## tetragonal LaLuGa$_{2}$O$_{6}$ (space group P4/mmm, no. 123)
PBE results
elastic constant C33: 317.5 GPa
elastic constant C44: 78.33 GPa
Poisson's ratio (Hill average): 0.288
longitudinal speed of sound in a polycrystal: 6.150 km/s
transverse speed of sound in a polycrystal: 3.354 km/s
elastic Debye temperature: 493.2 K

## rhombohedral carborundum (SiC) (space group R-3m, no. 166)
r2SCAN results
elastic constant C33: 520.0 GPa
elastic constant C44: 132.4 GPa
Poisson's ratio (Hill average): 0.164
longitudinal speed of sound in a polycrystal: 12.03 km/s
transverse speed of sound in a polycrystal: 7.628 km/s
elastic Debye temperature: 1125 K
observed: SiC (3C, F-43m): Debye temperature 1200 K (300 K); SiC (P63mc): longitudinal speed of sound 12.13 km/s (ceramic, pressureless sintered Enhanced Hexoloy, residual porosity, density 3.156 g/cm3, ultrasonic); SiC (phase not stated): Poisson's ratio 0.14 (ceramic grade SiC-2), transverse speed of sound 7.485 km/s (ceramic)

## rhombohedral Mg$_{2}$HfGeO$_{6}$ (space group R3, no. 146)
PBE results
elastic constant C33: 253.8 GPa
elastic constant C44: 77.94 GPa
Poisson's ratio (Hill average): 0.280
longitudinal speed of sound in a polycrystal: 6.543 km/s
transverse speed of sound in a polycrystal: 3.616 km/s
elastic Debye temperature: 543.0 K

## Cu2InGaO4 (space group P-3m1)
PBE results
elastic constant C33: 368.4 GPa
elastic constant C44: 23.16 GPa
Poisson's ratio (Hill average): 0.356
longitudinal speed of sound in a polycrystal: 5.535 km/s
transverse speed of sound in a polycrystal: 2.620 km/s
elastic Debye temperature: 374.7 K

## tetragonal HfTa$_{2}$C$_{3}$ (space group I4/mmm, no. 139)
PBE results
elastic constant C33: 657.3 GPa
elastic constant C44: 183.9 GPa
Drude plasma energy (mean over directions): 6.691 eV
Drude plasma energy (in the basal plane): 6.554 eV
Drude plasma energy (along c): 6.957 eV
resistivity times mean free path, ρλ (mean over directions): 9.269 10⁻¹⁶ Ω m²

## ScI3 (space group P-31m)
LDA results
elastic constant C33: 24.33 GPa
elastic constant C44: 5.50 GPa
Poisson's ratio (Hill average): 0.238

## CdI2-type platinum(IV) selenide
PBE+D3(BJ) results
elastic constant C33: 61.69 GPa
elastic constant C44: 45.08 GPa
observed: PtSe2 (layered, P-3m1): C33 31.8 GPa (film, low-frequency Raman and coherent phonon spectroscopy)

## trigonal CdHgS$_{2}$ (space group P3m1, no. 156)
PBE results
elastic constant C33: 84.40 GPa
elastic constant C44: 13.74 GPa
Poisson's ratio (Hill average): 0.358
longitudinal speed of sound in a polycrystal: 3.538 km/s
transverse speed of sound in a polycrystal: 1.662 km/s
elastic Debye temperature: 186.7 K

## trigonal MgCdZnO$_{3}$ (space group P3m1, no. 156)
PBEsol results
elastic constant C33: 285.2 GPa
elastic constant C44: 61.25 GPa
Poisson's ratio (Hill average): 0.318
longitudinal speed of sound in a polycrystal: 6.220 km/s
transverse speed of sound in a polycrystal: 3.216 km/s
elastic Debye temperature: 486.7 K

## tetragonal LiRh$_{2}$Si$_{2}$ (space group P4/mbm, no. 127)
PBE results
elastic constant C33: 373.7 GPa
elastic constant C44: 59.99 GPa
Poisson's ratio (Hill average): 0.318
longitudinal speed of sound in a polycrystal: 6.272 km/s
transverse speed of sound in a polycrystal: 3.243 km/s
elastic Debye temperature: 452.4 K

## CdI2-type hafnium(IV) sulfide
PBE+D3(BJ) results
elastic constant C33: 44.17 GPa
elastic constant C44: 12.20 GPa

## trigonal lanthanum lutetium oxide (LaLuO$_{3}$) (space group P3m1, no. 156), fixed LaScO$_{3}$ cell
r2SCAN results
elastic constant C33: 195.2 GPa
elastic constant C44: 87.55 GPa
Poisson's ratio (Hill average): 0.374
longitudinal speed of sound in a polycrystal: 5.222 km/s
transverse speed of sound in a polycrystal: 2.340 km/s
elastic Debye temperature: 326.9 K

## Mg2SeTe (space group R3m)
PBEsol results
elastic constant C33: 66.91 GPa
elastic constant C44: 11.10 GPa
Poisson's ratio (Hill average): 0.354
longitudinal speed of sound in a polycrystal: 4.033 km/s
transverse speed of sound in a polycrystal: 1.916 km/s
elastic Debye temperature: 207.4 K

## rhombohedral PbSi$_{5}$N$_{8}$ (space group R-3m, no. 166), fixed GeSi$_{5}$N$_{8}$ cell
GFN1-xTB (tight binding) results
elastic constant C33: 536.1 GPa
elastic constant C44: 167.8 GPa

## tetragonal SnSiC$_{2}$ (space group I-42d, no. 122)
PBE results
elastic constant C33: 272.6 GPa
elastic constant C44: 166.8 GPa
Poisson's ratio (Hill average): 0.195
Vickers hardness (empirical estimate): 19.10 GPa
longitudinal speed of sound in a polycrystal: 7.853 km/s
transverse speed of sound in a polycrystal: 4.835 km/s

## tetragonal calcium selenogallate (CaGa$_{2}$Se$_{4}$) (space group I-4, no. 82)
LDA results
elastic constant C33: 30.36 GPa
elastic constant C44: 18.82 GPa
Poisson's ratio (Hill average): 0.279
longitudinal speed of sound in a polycrystal: 3.421 km/s
transverse speed of sound in a polycrystal: 1.895 km/s
elastic Debye temperature: 215.9 K

## tetragonal Al$_{3}$PAs$_{2}$ (space group I-4m2, no. 119)
PBEsol results
elastic constant C33: 114.1 GPa
elastic constant C44: 53.82 GPa
Poisson's ratio (Hill average): 0.271
Vickers hardness (empirical estimate): 6.288 GPa
longitudinal speed of sound in a polycrystal: 6.349 km/s
transverse speed of sound in a polycrystal: 3.559 km/s

## gallium mononitride (GaN)
LDA results
elastic constant C33: 402.5 GPa
elastic constant C44: 94.66 GPa
Poisson's ratio (Hill average): 0.264
Vickers hardness (empirical estimate): 16.83 GPa
longitudinal speed of sound in a polycrystal: 7.488 km/s
transverse speed of sound in a polycrystal: 4.241 km/s
observed: C33 379 GPa (wurtzite), C44 101 GPa (wurtzite), Poisson's ratio 0.183 (298 K), nanoindentation hardness 15.5 GPa (wurtzite, 300 K), longitudinal speed of sound 8 km/s (wurtzite), transverse speed of sound 4.444 km/s (single crystal, average of measured single-crystal elastic constants)

## tetragonal disodium acetylide (NaC) (space group I4$_{1}$/acd, no. 142)
LDA results
elastic constant C33: 65.27 GPa
elastic constant C44: 14.81 GPa
Poisson's ratio (Hill average): 0.295
longitudinal speed of sound in a polycrystal: 5.898 km/s
transverse speed of sound in a polycrystal: 3.179 km/s
elastic Debye temperature: 414.5 K

## La2GeI2 (space group R-3m)
rev-vdW-DF2 results
elastic constant C33: 29.63 GPa
elastic constant C44: 8.70 GPa
Poisson's ratio (Hill average): 0.267

## trigonal YIn$_{2}$N$_{3}$ (space group P-3m1, no. 164), fixed YSc$_{2}$N$_{3}$ cell
PBE results
elastic constant C33: 376.3 GPa
elastic constant C44: 95.71 GPa
Poisson's ratio (Hill average): 0.286
longitudinal speed of sound in a polycrystal: 6.836 km/s
transverse speed of sound in a polycrystal: 3.741 km/s
elastic Debye temperature: 534.3 K

## rhombohedral InGaSeTe (space group R3m, no. 160)
LDA results
elastic constant C33: 32.21 GPa
elastic constant C44: 10.44 GPa
Poisson's ratio (Hill average): 0.258

## rhombohedral PbSnCl$_{4}$ (space group R-3m, no. 166)
LDA results
elastic constant C33: 22.14 GPa
elastic constant C44: 14.58 GPa
Poisson's ratio (Hill average): 0.342

## hexagonal hafnium(IV) telluride (HfTe$_{2}$) (space group P6$_{3}$mc, no. 186)
optB88-vdW results
elastic constant C33: 33.37 GPa
elastic constant C44: 7.39 GPa
Poisson's ratio (Hill average): 0.252